DFT results

Task: estimate the HSE06 result for MgYZn2Ga intermetallic (space group I-4m2).
Answer: cell volume per atom 19.6 A^3/atom

Task: estimate the PBEsol result for LiYRhSb (space group F-43m).
Answer: cell volume per atom 17.6 A^3/atom

Q: What does HSE06 give for full-Heusler TiFe2Sn?
A: The cell volume per atom is 13.3 A^3/atom.
Measurements on it find a volume of 13.96 Å³/atom (diffraction).

Q: What does PET-OMat-S (machine-learned potential) give for ordered Sn0.2Si0.8C (space group Imm2)?
A: The cell volume per atom is 11.5 A^3/atom.